Calculated properties

Calculations on Ca substituting for Sr (CaSr) in BaSr2Sc2O6 [I4/mmm, No. 139] (1 in 6) with r2SCAN+D3(BJ) yield a calculated widest band gap in the vicinity of the Fermi level of 2.365 eV and a calculated energy separation between the highest filled and lowest empty states of 2.365 eV.
Calculations on S substituting for O (5-fold site) in LaFeO3 [Imma] (16.7% S) with mBEEF (remark: doubtful: the average over energy may be far from the value at the Fermi level itself, and can even change the other way) yield a near-Fermi-level density of states (DOS, window half-width ≈ 0.4 eV) of 0.200 states/eV per atom and a DOS spin polarization near EF of -60.77 %.
Calculations on Pd2Au5Ag2 [C2/m, No. 12] with r2SCAN yield an average bond length from Ag to its 12 closest atoms of 2.886 Å.
With BEEF-vdW, we obtain for HfNi2Si2 [I4/mmm, No. 139] a near-Fermi-level density of states (DOS, window half-width ≈ 0.4 eV) of 0.541 states/eV per atom.
Calculations on Pb substituting for In (PbIn) (6-fold site) in Pd2In3 [P-3m1, No. 164] (3.7% Pb) with r2SCAN yield a per-atom volume change ΔV/V0 of 0.792 %.
Calculations on the (110) SrAuAs surface [I4_1md, No. 109] (6.2 Å film) with HSE03 yield a conduction band minimum below the vacuum level of 3.0 eV.
Calculations on CrTiHfN3 [P3m1, No. 156] with HSE06 (remark: not the ground state) yield a magnetic moment of 0.3 Bohr magnetons per atom.
Calculations on Na2CdGeO4 [I-4] with r2SCAN (remark: without LO-TO splitting) yield a highest optical phonon frequency at Γ of 740 cm⁻¹.
Calculations on Sr2SH2 [P-3m1, No. 164] with PBEsol yield a Voigt–Reuss–Hill shear modulus of 28.61 GPa, an isotropic Young's modulus in the Voigt–Reuss–Hill (VRH) scheme of 70.82 GPa, a single-crystal elastic constant C11 of 79.53 GPa, a single-crystal elastic constant C12 of 23.68 GPa, a single-crystal elastic constant C13 of 29.24 GPa and a single-crystal elastic constant C33 of 82.05 GPa.
Calculations on Nb2MoGe2 [P4/mbm, No. 127] with SCAN yield a near-Fermi-level density of states (DOS, window half-width ≈ 0.4 eV) of 0.597 states/eV per atom.
With N12-SX, we obtain for the (110) surface of MgScGa [F-43m] (9.0 Å film) a calculated band gap Eg of 0.4 eV.
With PBEsol, we obtain for Nb3V2N5 [P-6m2, No. 187] a near-Fermi-level density of states (DOS, window half-width ≈ 0.4 eV) of 0.207 states/eV per atom.
With HSE06, we obtain for a (110) film of V2MoPd (about 11 Å thick, with Pt for the outermost Pd) a WF of 4.5 eV.
With r2SCAN+D3(BJ), we obtain for Cd substituting for Ga (CdGa) (site 3 of 4) in ordered GaTe0.5Se0.5 [P-1, No. 2] (1 in 16) (remark: doubtful: the moment doesn't fit the electron count, so bands are partly filled on this k-mesh) a net spin magnetic moment per cell of 0.556 μ_B and a maximum site-projected spin moment of 0.037 μ_B.
With optPBE-vdW, we obtain for ScPdCu4 [F-43m, No. 216] a near-Fermi-level density of states (DOS, window half-width ≈ 0.4 eV) of 0.547 states/eV per atom.
With vdW-DF-C09, we obtain for α-MoB2 [P6/mmm] a near-Fermi-level density of states (DOS, window half-width ≈ 0.4 eV) of 0.491 states/eV per atom.
Calculations on Ga substituting for Si (GaSi) in Y2Fe2CSi2 [C2/m, No. 12] (1 in 8) with HSE06 yield a near-Fermi-level density of states (DOS, window half-width ≈ 0.4 eV) of 0.290 states/eV per atom.
With optPBE-vdW, we obtain for Pd3In [Pm-3m] a near-Fermi-level density of states (DOS, window half-width ≈ 0.4 eV) of 0.784 states/eV per atom.
Experimentally, YTaO4 (M' monoclinic, P2/c) has a formation enthalpy of -2067 kJ/mol (powder, 298 K, oxide melt solution calorimetry with literature oxide enthalpies). Calculations on T-YTaO4 [I4_1/a, No. 88] with r2SCAN yield an E_f of -3.6 eV per atom.
With WC, we obtain for the (11-20) CaCu2S2 surface [P-3m1, No. 164] (15.4 Å film) (remark: doubtful: it includes the strain energy of another functional's geometry) an E_surf of 0.7 J/m^2.
Calculations on the (100) Nb2WSi2 surface [P4/mbm, No. 127] (9.8 Å film) with HSE12s yield a calculated band gap Eg of 0.0 eV.
Calculations on a neutral Rh-site vacancy (VRh) in ScHfRhZn [F-43m, No. 216] (32-atom cell) with r2SCAN+SOC yield a near-Fermi-level density of states (DOS, window half-width ≈ 0.4 eV) of 0.658 states/eV per atom.
With HSE06, we obtain for the (100) Ti2Nb5Mo surface [I4/mmm, No. 139] (6.8 Å film) (remark: doubtful: it includes the strain energy of another functional's geometry) an E_surf of 2.2 J/m^2.
With HSE06, we obtain for the (010) Co3PdNi6 surface [P2_1/m, No. 11] (3.5 Å film) a near-Fermi-level density of states (DOS, window half-width ≈ 0.2 eV) of 0.248 states/eV per atom, a DOS spin polarization near EF of 6.06 % and a maximum site-projected spin moment of 2.283 μ_B.